Calculated properties

With r2SCAN+D4, we obtain for monoclinic C₂Cl₁₀O₂Pt₅ (Cm) a mass per unit volume of 5.18 g/cc and a decomposition energy ΔEd (compound minus competing phases) of 99 meV/atom.
Calculations on monoclinic Cl₆TlW (Cm) with r2SCAN meta-GGA yield a V/N of 30 A^3/atom.
With r2SCAN+U, we obtain for triclinic Li₅Mn₄O₁₀ (P1) a mass per unit volume of 4.10 g/cc and a decomposition energy ΔEd (compound minus competing phases) of 18 meV/atom.
Calculations on monoclinic C₄LuRhSc₂ (C2/m) with r2SCAN meta-GGA yield a total magnetic moment per atom of 0.0 Bohr magnetons per atom.
With HSE06 hybrid DFT, we obtain for rhombohedral AsBa₂I (R3̄m) a calculated band-gap energy of 1.8 eV.
Calculations on HoTl (P4/mmm) with GGA-PBE yield a mass per unit volume of 11.38 g/cc, a decomposition energy ΔEd (compound minus competing phases) of -17 meV/atom and an electronic density of states at the Fermi level N(EF) of 0.81 per eV per atom.
Calculations on orthorhombic CoO₆Pa₂ (Immm) with r2SCAN+U yield a mass per unit volume of 9.25 g/cc and a decomposition energy ΔEd (compound minus competing phases) of -3 meV/atom.
Calculations on tetragonal FeIr₅Mn₃Sc (I4₁md) with r2SCAN meta-GGA yield a V/N of 14 A^3/atom.
With r2SCAN meta-GGA, we obtain for orthorhombic As₄Ba₂CdMn₃ (C222) a calculated smallest valence-to-conduction band separation at the same k-point of 0.68 eV.
Calculations on orthorhombic NaMnPO₄·H₂O (Pmn2₁) with r2SCAN+U+rVV10 yield a mass per unit volume of 3.06 g/cc.
With r2SCAN meta-GGA, we obtain for orthorhombic CoNa₂O₃ (Cmc2₁) a V/N of 14 A^3/atom.
Calculations on orthorhombic Be₂O₄Si (Cmmm) with r2SCAN meta-GGA yield a shear elastic modulus of 94 GPa and a modulus of elasticity of 245 GPa. As measured, Be2O4Si (phenacite, R-3) has a shear modulus of 98.9 GPa (single crystal, 298 K, isotropic average).
With r2SCAN+rVV10, we obtain for monoclinic HKO₄Se (P2₁/c) a calculated smallest valence-to-conduction band separation at the same k-point of 4.58 eV.
Calculations on rhombohedral CoY (R3̄m) with r2SCAN meta-GGA yield a V/N of 23 A^3/atom.
With r2SCAN+D4, we obtain for triclinic Cl₂F₉O₂P₃ (P1) a calculated smallest valence-to-conduction band separation at the same k-point of 6.60 eV.
With a learned potential, on a structure that the potential relaxed and DFT didn't, we obtain for triclinic AlC₈Cl₆Rb₃ (P1) a MLIP-relaxed volume (no DFT relaxation) of 21.50 A^3/atom, a MLIP formation energy (MLIP-relaxed structure, no DFT relaxation) of -1.175 eV/atom and a MLIP energy above competing phases (MLIP-relaxed structure, no DFT relaxation) of 25 meV/atom.
Calculations on Fe2TiO5 (Cmcm) with r2SCAN+U yield a V/N of 11 A^3/atom. Experiment gives it a volume of 11.32 Å³/atom (diffraction).
With r2SCAN+rVV10, we obtain for trigonal Ba₂F₁₂K₂V₃ (P3) a mass per unit volume of 4.47 g/cc and a cohesive energy per atom of 5.10 eV/atom.
With r2SCAN meta-GGA, we obtain for monoclinic MnS₇Y₄ (Cm) a total magnetic moment per atom of 0.0 Bohr magnetons per atom.
Calculations on ZrMoGe (P-62m) with r2SCAN meta-GGA yield a negative of the reaction energy for F₂ uptake of 9.29 eV per molecule and a F₂ uptake by weight in the first reaction step of 29.3 %.
Calculations on orthorhombic Br₄K₂Mg (Cmmm) with r2SCAN+rVV10 yield a mass per unit volume of 2.78 g/cc, a decomposition energy ΔEd (compound minus competing phases) of 52 meV/atom and a cohesive energy per atom of 3.20 eV/atom.
Calculations on cubic Cr₃Ge (Pm3̄n) (nonmagnetic calculation) with r2SCAN meta-GGA yield a V/N of 12 A^3/atom.
With HSE06 hybrid DFT, we obtain for tetragonal Be₂MgO₈P₂ (P4̄) a formation energy from the elements of -2.6 eV/atom.
With HSE06 hybrid DFT, we obtain for hexagonal GaLuO₂ (P6₃/mmc) a calculated smallest valence-to-conduction band separation at the same k-point of 2.23 eV.